Simulation summary

[r2SCAN meta-GGA] Mg2Y2Cu (space group Ibam), (100) slab, 12.7 Å thin film: mean nearest-neighbor separation = 2.839 Å, z_max − z_min of the slab's atomic positions = 11.57 Å, shortest interatomic distance = 2.719 Å
[r2SCAN meta-GGA] NiIn3 (space group P4_2/mnm), substitutional Pb impurity at the In site (PbIn) (6-fold site), site fraction 1/24: electronic density of states near the Fermi level (within about 0.4 eV) = 0.470 states/eV per atom
[r²SCAN+D3(BJ)-ATM] Sr3Al2SnGe (space group Imm2), (100) slab, 10.8 Å thin film: electronic density of states near the Fermi level (within about 0.2 eV) = 0.653 states/eV per atom
[BEEF-vdW] AcTlI, neutral Tl-on-I antisite in a sheet, 24-atom cell, from the pure elements (remark: doubtful: it includes the strain energy of another functional's geometry): formation energy E_f = 3.87 eV
[HSEsol] EuRh2Ge2 (space group I4/mmm), (100) slab, 4.1 Å thin film: total magnetic moment per atom = 1.41 μ_B/atom
[r2SCAN meta-GGA] RuC4O4 (space group Ibam), B substituting for C (site 1 of 2), 1 in 16 (remark: doubtful: it includes the strain energy of another functional's geometry): substitution energy E_sub = -0.06 eV
[DFT-LDA] Sr2ZnNBi (space group P2_1/m), substitutional Si impurity at the Bi site (SiBi), site fraction 1/6: calculated ε(lowest unoccupied) − ε(highest occupied) = 0.000 eV
[r2SCAN meta-GGA] ZrNi2Si2 (space group P4/nmm), (100) slab, 3.8 Å thin film: WF = 4.47 eV
[HSE06 hybrid DFT] Y3Ga2SnGe (space group Cm): transverse wave speed c_T in a polycrystalline solid = 2.731 km/s, Θ_D (elastic) = 315.5 K
[r2SCAN meta-GGA] InGaAl3P5 (space group P1), neutral Ga vacancy, 40-atom cell: max. displacement of host atoms = 0.261 Å
[r2SCAN meta-GGA] Zr4GaPN2 (space group P-6m2), neutral P interstitial (P_i), 32-atom supercell, elemental reference states (remark: doubtful: a reported test of magnetic order or of stability may not show what is said of it): formation energy E_f = -0.52 eV
[r2SCAN meta-GGA] Y3GaCu4O8 (space group C2/m): average distance from Y to its 6 nearest neighbors = 2.264 Å, average distance from Ga to its 6 nearest neighbors = 2.086 Å
[r2SCAN meta-GGA] PtTe (space group P42/mmc), (101) surface, 13.6 Å film (remark: doubtful: the gap is so narrow that the bands may be crossed or inverted): calculated band gap = 0.09 eV; vs measured: bulk PtTe (R-3m): band gap = 0 eV (a metal, no gap)
[r2SCAN meta-GGA] Ba3Rh3Cu2IrSn6 (space group F222): calculated band gap = 0.00 eV
[RPA@r²SCAN] TaWN2 (space group Pc): formation energy from the elements = -0.67 eV atom⁻¹
[DFT (PBEsol)] Cd2P3I (space group C2/c), (010) slab, 4.6 Å thin film: surface energy per unit area = 0.74 J/m²
[HSE06 hybrid DFT] V5CoPt4 (space group P4/mmm): electronic density of states near the Fermi level (within about 0.2 eV) = 0.569 states/eV per atom
[DFT (PBEsol)] ordered K0.5Na0.5TaS3 (space group Cm): average distance from Ta to its 5 nearest neighbors = 2.367 Å
[TM] SrInBF6 (space group P1), nanosheet, 1-layer slab: calculated minimum direct band gap = 3.459 eV
[r2SCAN meta-GGA] Sc3Ga (space group P6_3/mmc), (10-10) slab, 10.7 Å thin film: electronic density of states near the Fermi level (within about 0.2 eV) = 1.428 states/eV per atom
[HSE06 hybrid DFT] Mg2Cd3SeTe4 (space group R3m), (11-20) surface, 6.8 Å film: surface energy per unit area = 0.30 J/m²
[HSE06 hybrid DFT] Y4AgAl3 (space group P4/mmm), (110) slab, 7.5 Å thin film: WF = 3.59 eV
[DFT (PBEsol)] ordered Ta1.5Nb1.5WC2 (space group P3m1), neutral vacant Ta site (VTa) (site 2 of 3), 48-atom supercell, elemental reference states: formation energy E_f = 4.69 eV
[HSE06 hybrid DFT] V2Ni3 (space group Cmcm), (001) surface, 6.1 Å film (remark: doubtful): WF = 4.15 eV